Calculations on vacancy-ordered double perovskite Cs2SnCl6 [Fm-3m] (on the lattice of Tl2SnCl6) with DFT (PBE) yield an electron effective mass of 0.53 m_e.
With DFT (PBE), we obtain for Pb2TiHfO6 [Pmm2] (-1% biaxial strain in the (001) plane) (remark: doubtful) an electron effective mass of 1.02 m_e.
Calculations on cubic SrTiO3 [Pm-3m, No. 221] with DFT-LDA yield an electron effective mass of 0.52 m_e. As measured, it has an electron mass of 1.8 mₑ (roughly, a density-of-states mass, at light doping, below 9 K, from the electronic specific heat, on Nb-doped single crystals).
Calculations on Be2YN2Cl [P-6m2, No. 187] with DFT-LDA yield an electron effective mass of 1.04 m_e.
With revPBE, we obtain for SrPbTi2O6 [P4mm, No. 99] (remark: doubtful) an electron effective mass of 0.68 m_e.
With PBE+D3(BJ), we obtain for BiSbSTe2 [R3m, No. 160] (ε_biax = +2.4% in the (0001) plane) an electron effective mass of 0.17 m_e.
Calculations on GaAl3O6 [R3, No. 146] with DFT (PBE) yield an electron effective mass of 0.39 m_e.
Calculations on SnGeS4 [P-3m1, No. 164] with mBJ yield an electron effective mass of 0.51 m_e.
Calculations on cubic RuO4 (under 0.5 GPa) with rev-vdW-DF2 yield an electron effective mass of 2.28 m_e.
Calculations on 4H-ZnS [P63mc, No. 186] (ε_biax = -0.75% in the (0001) plane) with PBEsol+U yield an electron effective mass of 0.18 m_e. In the lab, unstrained ZnS (F-43m) shows an electron mass of 0.2 m_e (infrared cyclotron resonance in pulsed fields).
Calculations on MgZnO2 [P3m1, No. 156] with PBEsol+U yield an electron effective mass of 0.26 m_e.
Calculations on Cd2SiGeO6 [R-3, No. 148] with DFT (PBEsol) yield an electron effective mass of 0.22 m_e.
Calculations on Cd4Si3GeN8 [P1] (on the lattice of Zn4Si3GeN8) with LAK yield an electron effective mass of 0.36 m_e.
With PBE+D3(BJ), we obtain for SiC [P3m1, No. 156] (ε_biax = +1.5% in the (10-10) plane) an electron effective mass of 0.36 m_e. When unstrained SiC (α, wurtzite, P63mc) is measured, the electron mass is 0.6 m_e.
Calculations on ZrGeO4 [I-4m2, No. 119] with mBJ (remark: doubtful) yield an electron effective mass of 0.67 m_e.
Calculations on W4SSe6Te [Cm, No. 8] with optB88-vdW (remark: doubtful) yield an electron effective mass of 0.52 m_e.
Calculations on NaNbO3 [R3m, No. 160] with DFT (PBEsol) yield an electron effective mass of 0.68 m_e.
Calculations on Al3PAs2 [I-4m2] with DFT (PBEsol) (remark: doubtful) yield an electron effective mass of 0.31 m_e.
With mBJ, we obtain for In5AlP6 [Pm, No. 6] (ε_biax = +2% in the (001) plane) an electron effective mass of 0.12 m_e.
Calculations on Ba3SrTa2O9 [P-3m1, No. 164] (ε_biax = +0.8% in the (11-20) plane) with DFT (r2SCAN) yield an electron effective mass of 0.72 m_e.
With DFT (PBEsol), we obtain for Ce2TiO6 [P-3m1, No. 164] (remark: doubtful) an electron effective mass of 3.92 m_e.
Calculations on W3MoS8 [Imm2, No. 44] with GFN1-xTB (tight binding) yield an electron effective mass of 0.82 m_e.
With DFT (PBE), we obtain for CsRbSnCl6 [F-43m, No. 216] an electron effective mass of 0.63 m_e.
Calculations on a two-dimensional structure of ZrSSe (biaxial strain ε∥ = +3%) with WC yield an electron effective mass of 0.51 m_e.
Calculations on Rb2KAsF6 [Fm-3m, No. 225] with mBJ (remark: doubtful) yield an electron effective mass of 2.09 m_e.
With DFT (PBEsol), we obtain for Ta3VO10 [Pm, No. 6] (under 2 GPa) an electron effective mass of 0.72 m_e.
With DFT (PBE), we obtain for Na2CdSnO4 [P-6m2, No. 187] an electron effective mass of 0.14 m_e.
With DFT-LDA, we obtain for CaPbZr2O6 [Pmm2] (remark: doubtful) an electron effective mass of 0.90 m_e.
With PBE+D3(BJ), we obtain for Li2SrSnS4 [I-42m] (+1.2% uniaxial strain along [100]) (remark: doubtful) an electron effective mass of 0.77 m_e.
Calculations on GeSi2N4 [Pm, No. 6] (under biaxial strain of +1.6% in the (001) plane, other dimensions fixed) with GFN1-xTB (tight binding) yield an electron effective mass of 0.83 m_e.
With DFT (PBE), we obtain for BiSbS3 [C2, No. 5] an electron effective mass of 0.54 m_e.
Calculations on Li3AlH6 [R-3] with AM05 (remark: doubtful) yield an electron effective mass of 0.65 m_e.